rVV10 predicts that PtHgCl6 (No. 12) (+1.5% uniaxial strain along [001]) has an average volume per atom of 25.1 Å³/atom.
GFN1-xTB (tight binding) predicts that fluorite-type cobalt disilicide (+2% biaxial strain in the (111) plane) has an average volume per atom of 14.0 Å³/atom. In experiments on unstrained CoSi2 (Fm-3m), the volume is 12.87 Å³/atom (diffraction).
r2SCAN+rVV10 predicts that ScHfZnGa (P4mm) has an average volume per atom of 17.9 Å³/atom.
PET-OMAD-S+D3(BJ) (machine-learned potential) gives wurtzite zinc sulfide (No. 186) an average volume per atom of 18.7 Å³/atom. Measurements on it find a volume of 19.81 Å³/atom (diffraction).
r2SCAN+SOC gives ZrTiAs (I4/mmm) (at 10 GPa) an average volume per atom of 16.6 Å³/atom.
SevenNet-l3i5 (machine-learned potential) predicts that Zn3AgRh2 (No. 123) has an average volume per atom of 14.8 Å³/atom.
OFR2 gives W2ZrN3 (No. 155) an average volume per atom of 10.7 Å³/atom.
DFT-r2SCAN gives InGa2BAs2P2 (Cm) an average volume per atom of 20.4 Å³/atom.
MACE-MPA-0 (machine-learned potential) predicts that CdAg2GeSeTe3 (No. 8) has an average volume per atom of 31.9 Å³/atom.
DFT-r2SCAN gives NaClF2 (No. 12) an average volume per atom of 16.1 Å³/atom.
rVV10 predicts that SiS2 (P42/nmc) has an average volume per atom of 21.2 Å³/atom. Measurements on SiS2 (I-42d) find a volume of 21.34 Å³/atom (diffraction).
DFT-HSE06 gives rutile tin dioxide (+1.5% biaxial strain in the (100) plane) an average volume per atom of 12.1 Å³/atom. In the lab, unstrained SnO2 (P42/mnm) shows a volume of 11.91 Å³/atom (diffraction).
LAK predicts that Cu3IrMg2 (No. 166) has an average volume per atom of 15.0 Å³/atom.
DFT-HSE06 gives PbMgCa (No. 129) (at 2 GPa) an average volume per atom of 27.1 Å³/atom.
SOGGA gives ErMg3 (No. 225) an average volume per atom of 24.2 Å³/atom.
optB88-vdW predicts that TiRhAs (F-43m) has an average volume per atom of 17.3 Å³/atom. Experimentally, TiRhAs (Pnma) has a volume of 14.88 Å³/atom (diffraction).
SOGGA gives Nb4TiTaSi4 (No. 83) (+0.5% biaxial strain in the (001) plane) an average volume per atom of 15.4 Å³/atom.
PET-OMat-S (machine-learned potential) predicts that Cu2RuAl3Co2 (No. 107) (remark: doubtful: it relaxed to a cell whose proportions differ from the given one's by over 8%) has an average volume per atom of 12.5 Å³/atom.
r2SCAN+rVV10 predicts that Sn2Ag3Ni3 (No. 187) has an average volume per atom of 15.4 Å³/atom.
DFT-PBEsol predicts that TiCu3In2 (P4/mmm) has an average volume per atom of 15.5 Å³/atom.
PET-OMat-S (machine-learned potential) predicts that CdMgO2 (No. 160) (+2.4% biaxial strain in the (0001) plane) has an average volume per atom of 15.0 Å³/atom.
DFT (LDA) predicts that CoMnZrGe (No. 216) (+3% biaxial strain in the (001) plane) has an average volume per atom of 13.4 Å³/atom.
r2SCAN+SOC predicts that HfSi5Mo2Ru4 (No. 139) has an average volume per atom of 13.6 Å³/atom.
DFT-HSE06 predicts that Al2La6O (No. 225) (+0.75% uniaxial strain along [110]) has an average volume per atom of 29.3 Å³/atom.
MACE-MPA-0 (machine-learned potential) gives TlAsTe2 (No. 160) an average volume per atom of 31.7 Å³/atom.
MACE-MPA-0 (machine-learned potential) gives MgCaSeS (No. 38) (-2.4% uniaxial strain along [010]) an average volume per atom of 24.1 Å³/atom.
PET-OMat-S (machine-learned potential) gives CuCo2Hf (No. 123) an average volume per atom of 13.0 Å³/atom.
DFT-r2SCAN predicts that NbW4Mo (C2/m) (+3% uniaxial strain along [010]) has an average volume per atom of 16.3 Å³/atom.
DFT-HSE06 gives BeCu2GeTe4 (I-4) an average volume per atom of 25.6 Å³/atom.
SevenNet-l3i5 (machine-learned potential) gives AgBaC2 (No. 123) an average volume per atom of 19.1 Å³/atom.
PET-OMat-S+D3(BJ) (machine-learned potential) predicts that COTe (No. 160) has an average volume per atom of 26.5 Å³/atom.
DFT-PBEsol gives V5Au (Cmmm) an average volume per atom of 13.5 Å³/atom.